Lattice constant c: theory against experiment

Dy2CN2O2 (P-3m1): expt.: 8.185 Å (powder X-ray diffraction) | calculated: PBEsol 8.105 Å
GdRu2Ge2 (I4/mmm): expt.: 9.895 Å (CeAl2Ga2 type); 9.88 Å (single crystal, 300 K, single-crystal X-ray diffraction) | calculated: PBEsol 9.85 Å
La5AgPb3 (P63/mcm): expt.: 6.89 Å (powder X-ray diffraction); 6.89 Å (powder X-ray diffraction) | calculated: r2SCAN 6.998 Å
CdI2 (P-3m1): expt.: 54.68 Å (diffraction) | calculated: HSE06+D3 56.45 Å
ScOsGe (P-62m): expt.: 3.467 Å | calculated: r2SCAN 3.437 Å
1T-TiTe2 (P-3m1): expt.: 6.52 Å (CdI2 type); 6.498 Å (diffraction structure refinement); 6.491 Å (octahedral coordination) | calculated: PBE0 7.061 Å; PBE 6.976 Å; r2SCAN+rVV10 6.605 Å; PBEsol 6.44 Å; LDA 6.335 Å
TiMnSn4 (P6222): expt.: 14.033 Å | calculated: PBE 14.13 Å
BaMn2P2 (I4/mmm): expt.: 13.061 Å (diffraction); 13.065 Å (ThCr2Si2-type tetragonal, 300 K, powder XRD) | calculated: r2SCAN 13.07 Å; PBEsol 12.61 Å; HSE06 13.19 Å; LDA 12.36 Å; B3LYP 13.45 Å